SnSb (P4/mmm), uniaxial strain ε = +1.5% along [110]
functional: PET-OMAD-S (machine-learned potential)
wavenumber of the lowest-lying optical phonon at the Brillouin zone centre (negative if imaginary): 31.07 cm^-1

Hg2STe (P3m1), (0001) biaxial strain, ε = -2%
functional: DFT-LDA
V/N: 28.4 Å^3/atom

TiZrSe4 (P-3m1)
functional: PBE+D3(BJ)
formation energy per atom: -1.21 eV atom⁻¹

Ruddlesden–Popper Ti3La2K2O10
functional: DFT (PBE)
conduction-band effective mass: 0.64 mₑ

Sc3La4LuSi4 (C2/m)
functional: PET-OMAD-S (machine-learned potential)
V/N: 24.6 Å^3/atom

GaCsOSe (Pmm2), external pressure of 4 GPa
functional: r²SCAN+D4
V/N: 23.3 Å^3/atom

W2SSe3 (P-6m2), P-6m2 ordered phase, 15% dissimilar pairs
functional: PET-OMAD-S+D3(BJ) (machine-learned potential)
formation energy per atom: -0.68 eV atom⁻¹

orthorhombic LaScO3 (Pnma)
functional: PW91
computed Eg: 3.99 eV
observed: band gap 6.0 eV (onset of optical conductivity)

Ba3TiO5 (I4/mcm), +1% biaxial strain in the (110) plane
functional: GLLB-SC
remark: doubtful
conduction-band effective mass: 1.33 mₑ

ilmenite-type KSbO3, +4.5% shear, axes [0001] and [11-20]
functional: DFT-LDA
remark: doubtful
hole effective mass mh* harmonically averaged over directions: 3.606 mₑ

6H-SiC, initially P63mc, polymorph 2
functional: DFT (PBEsol)
energy relative to the R3m phase: -0.09 meV atom⁻¹

berlinite (AlPO4), (0001) biaxial strain, ε = -1.6%
functional: DFT (PBEsol)
ΔE vs. the undeformed cell: 1.924 meV atom⁻¹
mean in-plane normal stress in the tension-positive convention: -1.066 GPa